{"formula": "YSH", "sg": "P63/mmc", "case": "ε_biax = -1% in the (11-20) plane", "xc": "HSE06", "strain component in the direction normal to (11-20) [%]": 0.471}
{"formula": "Ga3Al3B2Sb8", "sg": "R3m", "xc": "HSE06", "remark": "doubtful: it includes the strain energy of another functional's geometry", "ΔEf [eV/atom]": 0.01}
{"formula": "Ag5BiF8", "sg": "C2/m", "xc": "r²SCAN", "bulk modulus K [GPa]": 40}
{"formula": "Mo3S4SeTe", "sg": "Cm", "case": "under an applied pressure of 4 GPa", "xc": "GFN1-xTB (tight binding)", "volume [Å^3/atom]": 17.5}
{"formula": "K2HgSiS3Se", "sg": "Cm", "xc": "r²SCAN", "density ρ [g/cc]": 3.763, "mean nearest-neighbour (NN) spacing [Å]": 2.455, "length of lattice vector a [Å]": 7.869, "b [Å]": 7.892, "unit cell dimension c [Å]": 7.138, "lattice parameter β (conventional cell) [deg]": 106.3}
{"formula": "ordered Mg0.5Zn0.5O", "sg": "P4/nmm", "case": "-3% biaxial strain in (001), no Poisson relaxation", "lab value": "Mg0.5Zn0.5O (alloy, P63mc): band gap = 4.5 eV (film)", "xc": "r²SCAN", "calculated min. direct gap [eV]": 4.212}
{"formula": "CdHgZn2Se4", "sg": "P3m1", "xc": "HSE06", "length of lattice vector a [Å]": 4.180, "unit cell dimension c [Å]": 13.82, "density ρ [g/cc]": 6.032, "mean nearest-neighbour (NN) spacing [Å]": 2.538, "minimum first-shell distance around Cd [Å]": 2.618, "maximum distance from Cd to its first-shell neighbors [Å]": 2.645}
{"formula": "MgTiN2", "sg": "R-3m", "case": "at 1.5 GPa", "xc": "B3PW91", "calculated min. direct gap [eV]": 2.918}
{"formula": "wurtzite BeTe", "sg": "P63mc", "case": "under an applied pressure of 4 GPa", "lab value": "BeTe (F-43m) at ambient pressure: smallest direct gap = 4.1 eV (298 K)", "xc": "DD-r2SCANH", "calculated min. direct gap [eV]": 3.999}
{"formula": "KZnHgGaSe4", "sg": "I-4", "xc": "r²SCAN", "ΔEf [eV/atom]": -0.67}
{"formula": "TaPd2Ni", "sg": "P4/mmm", "case": "-3.6% biaxial strain in (001), no Poisson relaxation", "xc": "GGA-PBEsol", "softest optical mode frequency at q = 0 (negative if unstable) [cm-1]": 131.5}
{"formula": "AsSAt", "sg": "P21/m", "xc": "GGA-PBEsol", "remark": "doubtful", "ε∞ (isotropic average)": 13.84, "orientationally averaged refractive index in the long-wavelength limit": 3.720}
{"formula": "K2SiCl6", "sg": "Fm-3m", "case": "with the lattice vectors of Rb2SiCl6", "xc": "WC", "calculated band-gap energy [eV]": 2.95}
{"formula": "ScTe2", "sg": "P-1", "xc": "HSE06", "volume [Å^3/atom]": 30.8}
{"formula": "Cs2MoF5", "sg": "P4/mmm", "xc": "r²SCAN", "remark": "not the ground state; doubtful", "hole effective mass (harmonic mean over directions) [m0]": 2.878}
{"formula": "monoclinic wolframite-type CuWO4", "case": "ε_biax = +3% in the (010) plane", "xc": "HSE06", "remark": "not the ground state; doubtful: two programs disagree under PBEsol", "strain component in the direction normal to (010) [%]": -2.248}